At the DFT-LDA level, NaScCdF6 (sodium scandium cadmium fluoride) (P3) shows a calculated minimum direct energy gap of 5.322 eV.

At the r2SCAN0 level, BiSbGeO5 (Cm) (+0.8% uniaxial strain along [001]) shows a calculated minimum direct energy gap of 4.829 eV, an E_strain of 0.358 meV per atom and a uniaxial tensile stress (negative in compression) of 0.951 GPa.

According to GGA-PBEsol, ordered K0.5Na0.5CaFBr2 (Amm2) has a calculated minimum direct energy gap of 4.509 eV.

According to HSE, VBaPO6 (P312) has a calculated minimum direct energy gap of 2.937 eV.

At the r2SCANh level, SrCaSc4O8 (F-43m) (+0.75% biaxial strain in the (110) plane) shows a calculated minimum direct energy gap of 5.425 eV.

According to DFT-LDA, BSe (R-3m) (+1.6% biaxial strain in the (0001) plane) has a calculated minimum direct energy gap of 2.664 eV.

At the CAM-B3LYP level, KLiZnTe2 (potassium lithium zinc telluride) (P3m1) shows a calculated minimum direct energy gap of 4.154 eV.

According to r²SCAN, ordered Ba0.75Ca0.25Se (P4/mmm) (-4.5% uniaxial strain along [110]) has a calculated minimum direct energy gap of 2.114 eV.

At the GLLB-SC level, fluorite-type SrCl2 (Fm-3m) (+2.4% biaxial strain in the (111) plane, other dimensions held) shows a calculated minimum direct energy gap of 9.425 eV. Experiment gives unstrained SrCl2 (Fm-3m) a band gap of 7.5 eV (Cl K and L2).

At the AM05 level, CsZnInF6 (cesium zinc indium fluoride) (P312) shows a calculated minimum direct energy gap of 4.441 eV.

According to GGA-PBEsol, Al4GeO8 (C2/m) (-2% uniaxial strain along [100]) has a calculated minimum direct energy gap of 3.978 eV.

According to DD-RSH-CAM, CdZn3Mg2S2Se4 (P1) (-4.5% biaxial strain in the (100) plane) has a calculated minimum direct energy gap of 3.379 eV.